{"formula": "Te2AsPSe", "sg": "C2/m", "xc": "rVV10", "average volume per atom [Å^3/atom]": 27}
{"formula": "rubidium azide", "sg": "P4/mmm", "measured": "RbN3 (I4/mcm): bulk modulus = 18.4 GPa (295 K, in-situ high-pressure X-ray diffraction)", "xc": "SevenNet-l3i5+D3(BJ) (machine-learned potential)", "bulk modulus [GPa]": 22}
{"formula": "Na2TaBiO6", "sg": "R3", "case": "biaxially strained by +0.8% in the (10-10) plane", "xc": "PBEsol", "remark": "without LO-TO splitting", "highest optical phonon frequency at Γ [cm⁻¹]": 792}
{"formula": "B2 PdCu", "sg": "Pm-3m", "measured": "volume = 13.34 Å³/atom (diffraction)", "xc": "LDA", "average volume per atom [Å^3/atom]": 13}
{"formula": "Al3Ga2Sb2As3", "sg": "Cm", "case": "+0.5% biaxial strain in the (001) plane", "xc": "HISS", "average volume per atom [Å^3/atom]": 25}
{"formula": "HfZrGe2As2", "sg": "P4mm", "xc": "optB88-vdW", "remark": "without LO-TO splitting", "highest optical phonon frequency at Γ [cm⁻¹]": 217}
{"formula": "MgZnSeTe", "sg": "Cc", "xc": "r2SCAN", "average volume per atom [Å^3/atom]": 28}
{"formula": "Ga3AlN3P", "sg": "R3m", "case": "+2% biaxial strain in the (0001) plane", "xc": "r2SCAN", "calculated electronic band gap [eV]": 0.5}
{"formula": "BaPdHgIn", "sg": "R3m", "xc": "PET-MAD-S 1.6 (machine-learned potential)", "remark": "without LO-TO splitting", "highest optical phonon frequency at Γ [cm⁻¹]": 140}
{"formula": "CuGa2AsS2", "sg": "I-4m2", "xc": "PBEsol", "average volume per atom [Å^3/atom]": 20}
{"formula": "PdAgO2", "sg": "R-3m", "xc": "r2SCAN", "cell length a [Å]": 3.158, "c [Å]": 18.69, "ρ [g/cm^3]": 7.598, "mean NN distance [Å]": 2.091}
{"formula": "MgZn4Se3Te2", "sg": "R3m", "case": "+2% biaxial strain in the (0001) plane", "xc": "LDA", "calculated Eg^dir [eV]": 0.517}
{"formula": "WNb5C6", "sg": "P-6m2", "xc": "PBEsol", "ρ [g/cm^3]": 8.946, "mean NN distance [Å]": 2.232, "cell length a [Å]": 3.002, "c [Å]": 17.14, "⟨d⟩ from the Nb site to its 6 NNs [Å]": 2.256}
{"formula": "K4Pd2TeSe3", "sg": "Cm", "xc": "PBEsol", "remark": "doubtful", "me* [m0]": 0.45}
{"formula": "CoNiCu4", "sg": "P4/mmm", "xc": "r2SCAN+rVV10", "average volume per atom [Å^3/atom]": 11}
{"formula": "HgSnS", "sg": "P3m1", "xc": "r2SCAN", "enthalpy of formation [eV atom⁻¹]": -0.2}